SrCaIr2Fe2Sn4 (space group C222) by MS-B86bl (remark: not the ground state) => net spin moment 0.52 μ_B/atom
Al2Ga5P3Sb4 (space group R3m), under 1.5 GPa pressure by r²SCAN => min. optical phonon freq. at Γ (imag. as negative) 31.07 cm^-1
Al2ZrO5 (space group Cmcm), +0.5% biaxial strain in the (001) plane by GW (G0W0 from r²SCAN) => calculated smallest direct gap 7.267 eV
Ta2V3Cr (space group R-3m), on the lattice of Zr2V3Cr by MACE-MPA-0 (machine-learned potential) (remark: doubtful: it relaxed to a cell whose proportions differ from the given one's by over 8%) => min. optical phonon freq. at Γ (imag. as negative) 104.4 cm^-1
CaF6MgRb2 (space group Fm-3m) by r²SCAN+D3(BJ) => min. optical phonon freq. at Γ (imag. as negative) 86.67 cm^-1, ε∞ (isotropic average) 2.130, direction-averaged n(0) 1.460, birefringence (ne − no) 0.000
AgBa2FO2 (space group R-3m) by TASK (remark: doubtful) => directionally averaged hole effective mass (harmonic mean) 4.119 m0
iridium, uniaxial strain ∥ [110]: +0.8% by MEAM (force field) => volume per atom 14.2 Å³ per atom; vs lab value: unstrained Ir (Fm-3m): volume = 14.15 Å³/atom (diffraction)
AuBa2CuP2 (space group P-6m2) by r²SCAN+rVV10 => electronic DOS in a window of about ±0.2 eV centered on the Fermi energy 0.140 states/eV per atom
Ag2Cu (space group Fmmm) by HISS => calculated band gap 0.00 eV
BiO6SbSr (space group P312) by optPBE-vdW => compression modulus 82 GPa
ordered Ge0.5Sn0.5S1.5Se0.5 (space group Pm) by rVV10 (remark: without LO-TO splitting) => top zone-centre optical mode 319 cm^-1
CHf3N3Nb (space group Immm) by HSE => calculated band gap 0.00 eV
AsGa3P2 (space group P3m1), -3% isotropic strain within the (0001) plane by MACE-MPA-0+D3(BJ) (machine-learned potential) => volume per atom 20.2 Å³ per atom
MgCd3S2Se2 (space group R-3m) by r²SCAN => volume per atom 21.0 Å³ per atom
aluminum, uniaxial strain ∥ [111]: -3.6% by HSE => electronic DOS in a window of about ±0.2 eV centered on the Fermi energy 0.331 states/eV per atom, average Fermi velocity 16.98 10⁵ m/s, axial stress under uniaxial loading (tensile positive) -3.451 GPa
AsLi2S4Tl (space group I-42m) by MVS => directionally averaged hole effective mass (harmonic mean) 0.770 m0